RuCaC (P4/nmm, #129) by v2-sregTM -> average DOS within approximately ±0.2 eV of the Fermi level 0.441 states/eV per atom
PbTi2KO6 (C2/c, #15) by MACE-MPA-0 (machine-learned potential) (remark: without LO-TO splitting) -> top zone-centre optical mode 810 cm⁻¹
C3H20Cl2N2O5Pt (P-1, #2), at 0.5 gigapascals by r²SCAN+D3(BJ) -> volume 8.6 Å^3/atom [measured: C3H20Cl2N2O5Pt (P-1) at ambient pressure: volume 9.32 Å³/atom (150 K, diffraction)]
cadmium diarsenide (I4_122, #98), +1.6% (100) biaxial strain by r2SCAN -> electron band mass 0.21 mₑ [measured: unstrained CdAs2 (I4122): electron mass 0.2 m_e]
LaSiO (C2/m, #12) by HISS -> theoretical bandgap 1.13 eV
FeLa2MgO6 (C2/m, #12) by PBEsol+SOC -> net spin moment 0.20 μB per atom
AlIn2Se3 (P1), +2.4% uniaxial strain along [010] by rev-vdW-DF2 -> volume 28.5 Å^3/atom
Cd5S4Se (I4/m), +2% uniaxial strain along [001] by PBEsol -> 589 nm reflectivity 32.61 %, 589 nm refractive index 3.649, Im(ñ) at 589 nm 0.213, 193 nm refractive index 1.452, Im(ñ) at 193 nm 2.007
CaBaNH (P6_3mc, #186), -1.2% strain applied along the [0001] axis by vdW-DF-cx (remark: doubtful) -> electron band mass 2.98 mₑ
LaMnIn5 (P4/mmm), -0.5% biaxial strain in the (100) plane by PBEsol -> average DOS within approximately ±0.2 eV of the Fermi level 0.628 states/eV per atom, spin polarisation in the vicinity of the Fermi level -29.88 %, largest local magnetic moment (spin contribution) 2.810 Bohr magnetons, strain energy Es 0.729 meV per atom, mean in-plane stress (negative in compression) -0.696 GPa
CoTa (R-3m, #166) by r2SCAN -> E_form 0.26 eV/atom
antimony telluride (R-3c, #167), -2% strain applied along the [1-100] axis by SevenNet-l3i5 (machine-learned potential) -> strain energy Es -1.744 meV per atom, uniaxial stress (tension positive) 0.070 GPa
NbRu2Al (P4/mmm), P4/mmm order with 67% unlike pairs by PBEsol -> average DOS within approximately ±0.4 eV of the Fermi level 0.230 states/eV per atom, relative energy E_rel (reference: Fm-3m ordering) 59.41 meV per atom
Cu3Au-type Pt3Hf by PET-OMat-S (machine-learned potential) -> polycrystalline longitudinal sound velocity 4.315 km/s, S-wave velocity of the polycrystalline material 2.270 km/s, ΘD (elastic) 297.8 K
LiNbO3-type ZnSnO3 (R3c), -0.75% biaxial strain in the (11-20) plane by PBE0 -> theoretical direct band gap 3.908 eV [measured: unstrained ZnSnO3 (R3c): band gap 3.4 eV]
Ga8As7Sb (R3, #146) by PBEsol -> density 5.772 g cm⁻³, mean distance to the closest neighbouring atom 2.462 Å, unit-cell edge length a 9.947 Å, c 12.13 Å, average distance from the Ga site to its 4 nearest neighbors 2.516 Å
Ir2ZnAl (Pm-3m) by WC (remark: doubtful: it includes the strain energy of another functional's geometry) -> relative energy E_rel (reference: Fm-3m ordering) -5.015 meV per atom
RuZn4Cd2 (I4/mmm) by HSE06 -> E_form -0.04 eV/atom
Ni7Fe2 (P-62m, #189) by PET-OMat-S (machine-learned potential) -> C44 38.44 GPa, Poisson's ratio (Voigt–Reuss–Hill average) 0.345, polycrystalline longitudinal sound velocity 5.693 km/s, S-wave velocity of the polycrystalline material 2.769 km/s, ΘD (elastic) 415.6 K
Pb7S5Se2 (R-3m), at 4 GPa by PBEsol -> volume 24.9 Å^3/atom
BiHgBaNa (F-43m, #216) by PBEsol -> electron band mass 0.15 mₑ
ZnTi2N MAX phase, strained +1.12% in shear between [0001] and [11-20] by r²SCAN-L -> average DOS within approximately ±0.2 eV of the Fermi level 0.538 states/eV per atom
C6Al2Cl10N2S4 (P-1, #2) by rVV10 -> volume 21.6 Å^3/atom [measured: volume 22.63 Å³/atom (293 K, diffraction)]
Lu2SSe2 (Immm, #71) by r2SCAN -> harmonic mean of the directional hole effective masses 0.381 mₑ
TiTaSi2 (R-3m, #166) by PET-MAD-S 1.6 (machine-learned potential) -> bulk modulus 139 GPa
Cd6SnS3Se4 (R3m, #160) by PET-OMAD-S (machine-learned potential) -> lowest q = 0 optical phonon frequency ν_opt (minus sign if imaginary) 31.20 cm⁻¹
AlAuBa (Pnma, #62) by r2SCAN -> density 6.805 g cm⁻³, mean distance to the closest neighbouring atom 2.830 Å, unit-cell edge length a 7.809 Å, b lattice parameter 4.401 Å, c 10.26 Å, average distance from the Ba site to its 16 nearest neighbors 3.867 Å
Pd3PtP (C2/m, #12), -1% (001) biaxial strain by r2SCAN -> distance from platinum to the furthest atom in its first coordination sphere 2.384 Å, out-of-plane strain normal to (001) 0.861 %
Ga2ScY3Se6 (Cm, #8), -0.8% (100) biaxial strain by HSE06 -> volume 24.0 Å^3/atom
Pt3ReS8 (C2/m, #12) by rVV10 -> average distance from the Re site to its 6 nearest neighbors 2.439 Å
HfVNi4Si4 (Cmmm) by SCAN -> average DOS within approximately ±0.2 eV of the Fermi level 0.647 states/eV per atom
C5F3BrOS (P2_1/c, #14) by HSE06+D3 -> theoretical bandgap 4.13 eV